trigonal Ba1 Cd2 P2 in No. 164, neutral vacant Ba site (VBa), 30-atom host supercell
functional: WC
computed widest band gap in the vicinity of the Fermi level: 0.643 eV
computed energy gap between occupied and unoccupied states: 0.000 eV
expt.: undoped Ba1 Cd2 P2 (P-3m1): band gap 1.46 eV (powder, photoluminescence)

rhombohedral ordered Mg₀.₅Zn₀.₅O in No. 166, neutral vacant O site (VO) (next to 6 Mg), 32-atom host supercell
functional: PBE
computed widest band gap in the vicinity of the Fermi level: 0.656 eV
computed energy gap between occupied and unoccupied states: 0.123 eV
expt.: Mg0.5Zn0.5O (alloy): band gap 4.5 eV (film)

tetragonal Ag1 Bi1 Mo2 O8 in No. 82, Pb-for-Ag substitution (PbAg), substituted fraction x = 1/4
functional: HSE06
computed widest band gap in the vicinity of the Fermi level: 2.891 eV
computed energy gap between occupied and unoccupied states: 0.000 eV
largest local magnetic moment (spin contribution): 0.091 μ_B

orthorhombic ordered Si₀.₇₅Ge₀.₂₅O₂ in No. 65, Al-for-Si substitution (AlSi) (site 2 of 2), substituted fraction x = 1/6
functional: LDA
computed widest band gap in the vicinity of the Fermi level: 3.984 eV
computed energy gap between occupied and unoccupied states: 0.000 eV

tetragonal ordered Sn₀.₂Si₀.₈C in No. 82
functional: PBE0@PBE
computed widest band gap in the vicinity of the Fermi level: 3.123 eV
computed energy gap between occupied and unoccupied states: 3.123 eV

rhombohedral C2 Pb1 Si1 in No. 160, Bi-for-Pb substitution (BiPb), 1 in every 7, with -1% equibiaxial strain parallel to (0001) in the ordered crystal's frame
functional: PW91
computed widest band gap in the vicinity of the Fermi level: 0.258 eV
computed energy gap between occupied and unoccupied states: 0.000 eV

SnGe3Si2N8 in Pm, Al substituting for Si (site 1 of 2), 1 in 4
functional: HSE06
computed widest band gap in the vicinity of the Fermi level: 2.600 eV
computed energy gap between occupied and unoccupied states: 0.000 eV
total magnetic moment per cell: 1 μ_B
largest local magnetic moment (spin contribution): 0.292 μ_B

CdZn2Se3 in P63mc
functional: PBE
computed widest band gap in the vicinity of the Fermi level: 0.884 eV
computed energy gap between occupied and unoccupied states: 0.884 eV

cubic Ba2 O6 Sn1 Ti1 in No. 225
functional: PBE
computed widest band gap in the vicinity of the Fermi level: 2.696 eV
computed energy gap between occupied and unoccupied states: 2.696 eV

monoclinic ordered LiInSe₀.₅S₁.₅ in No. 5
functional: PBEsol+D3(BJ)
computed widest band gap in the vicinity of the Fermi level: 1.931 eV
computed energy gap between occupied and unoccupied states: 1.931 eV

HfZr3O8 in Pmm2
functional: rev-vdW-DF2
computed widest band gap in the vicinity of the Fermi level: 4.152 eV
computed energy gap between occupied and unoccupied states: 4.152 eV

triclinic Li5 P3 Ti1 in No. 2
functional: LDA
computed widest band gap in the vicinity of the Fermi level: 0.617 eV
computed energy gap between occupied and unoccupied states: 0.617 eV

rhombohedral Ge1 Sb2 Se4 in No. 160
functional: r2SCAN+rVV10
computed widest band gap in the vicinity of the Fermi level: 0.364 eV
computed energy gap between occupied and unoccupied states: 0.364 eV

monoclinic ordered In₀.₅Ga₀.₅N in No. 8, neutral N self-interstitial (Nᵢ), 36-atom host supercell
functional: PBEsol
computed widest band gap in the vicinity of the Fermi level: 0.466 eV
computed energy gap between occupied and unoccupied states: 0.000 eV
expt.: In0.5Ga0.5N (alloy, wurtzite, P63mc): band gap 1.75 eV (film, 295 K, optical absorption)

monoclinic C6 Si5 Sn1 in No. 8
functional: HSE06@PBE
computed widest band gap in the vicinity of the Fermi level: 1.766 eV
computed energy gap between occupied and unoccupied states: 1.766 eV

RbPb2PBr2 in P-6m2, S substituting for P, 1 in 4
functional: r²SCAN
remark: doubtful
computed widest band gap in the vicinity of the Fermi level: 0.615 eV

monoclinic Al3 N6 Sc2 Y1 in No. 8, neutral vacant N site (VN) (site 1 of 6), 24-atom host supercell
functional: HSE06
remark: doubtful
computed widest band gap in the vicinity of the Fermi level: 1.128 eV
total magnetic moment per cell: 0.250 μ_B
largest local magnetic moment (spin contribution): 0.034 μ_B

cubic ordered In₀.₇₅Ga₀.₂₅P in No. 215
functional: PBEsol
computed widest band gap in the vicinity of the Fermi level: 0.769 eV
computed energy gap between occupied and unoccupied states: 0.769 eV
expt.: In0.75Ga0.25P (P63mc): band gap 1.6 eV (nanostructure, 10 K, photoluminescence assigned to band-to-band emission)

cubic Te1 Zn1 in No. 216, Cl-for-Te substitution (ClTe), substituted fraction x = 1/16
functional: PBEsol
computed widest band gap in the vicinity of the Fermi level: 1.039 eV
computed energy gap between occupied and unoccupied states: 0.000 eV
expt.: undoped Te1 Zn1 (zincblende, F-43m): band gap 2.3 eV

NbS2I2, Te substituting for I in a sheet, 25% Te
functional: MS2
computed widest band gap in the vicinity of the Fermi level: 0.972 eV
computed energy gap between occupied and unoccupied states: 0.213 eV

tetragonal ordered Mg₀.₅Zn₀.₅SiAs₂ in No. 82, Ga-for-Si substitution (GaSi) (site 1 of 2), doped with 25% gallium
functional: PBE
computed widest band gap in the vicinity of the Fermi level: 1.206 eV
computed energy gap between occupied and unoccupied states: 0.000 eV

trigonal ordered In₀.₇₅Ga₀.₂₅Se₀.₇₅S₀.₂₅ in No. 156
functional: B3LYP
computed widest band gap in the vicinity of the Fermi level: 1.598 eV
computed energy gap between occupied and unoccupied states: 1.598 eV

rhombohedral ordered In₀.₅Ga₀.₅AlO₃ in No. 146
functional: HSE06@PBE
computed widest band gap in the vicinity of the Fermi level: 4.835 eV
computed energy gap between occupied and unoccupied states: 4.835 eV

hexagonal Br3 Cs1 V1 in No. 194
functional: PBE
remark: not the ground state
computed widest band gap in the vicinity of the Fermi level: 0.700 eV
computed energy gap between occupied and unoccupied states: 0.700 eV

orthorhombic Ge2 N3 Na1 in No. 36, O-for-N substitution (ON) (4-fold site), substituted fraction x = 1/18
functional: PBE
computed widest band gap in the vicinity of the Fermi level: 1.933 eV
computed energy gap between occupied and unoccupied states: 0.000 eV

W2MoS6, Bi substituting for W (site 1 of 2) in a sheet, 25% Bi
functional: PBE
remark: doubtful
computed widest band gap in the vicinity of the Fermi level: 0.372 eV

In3P2As in P3m1
functional: PBE
computed widest band gap in the vicinity of the Fermi level: 0.235 eV
computed energy gap between occupied and unoccupied states: 0.235 eV

byströmite (MgSb₂O₆), N-for-O substitution (NO) (site 1 of 2), substituted fraction x = 1/24
functional: PBEsol
computed widest band gap in the vicinity of the Fermi level: 0.818 eV
computed energy gap between occupied and unoccupied states: 0.818 eV
expt.: undoped MgSb2O6 (P42/mnm): optical gap 4.05 eV (the middle of three measurements from 3.86 to 4.3 eV, at an unstated temperature)

HfTiO4 in Pmma
functional: r2SCAN0
computed widest band gap in the vicinity of the Fermi level: 4.604 eV
computed energy gap between occupied and unoccupied states: 4.604 eV
expt.: HfTiO4 (orthorhombic, Pbcn): optical gap 3.42 eV (nanostructure, nanocrystalline sputtered film, allowed indirect transition, optical transmission)

rhombohedral In1 O4 Sc1 Zn1 in No. 160
functional: r2SCANh
computed widest band gap in the vicinity of the Fermi level: 3.216 eV
computed energy gap between occupied and unoccupied states: 3.216 eV

triclinic ordered Cd₀.₅Zn₀.₅Te in No. 1, Sb-for-Zn substitution (SbZn) (site 2 of 2), substituted fraction x = 1/8
functional: HSE06@PBE
computed widest band gap in the vicinity of the Fermi level: 0.734 eV
computed energy gap between occupied and unoccupied states: 0.734 eV
total magnetic moment per cell: 1 μ_B
largest local magnetic moment (spin contribution): 0.241 μ_B

orthorhombic Bi1 Cl2 Cu1 S1 in No. 63, Br-for-S substitution (BrS), doped with 25% bromine
functional: PBE+D3(BJ)
computed widest band gap in the vicinity of the Fermi level: 0.555 eV
computed energy gap between occupied and unoccupied states: 0.000 eV
expt.: Bi1 Cl2 Cu1 S1 (Cmcm): optical gap 1.25 eV (at an unstated temperature, by diffuse reflectance, on a polycrystalline sample)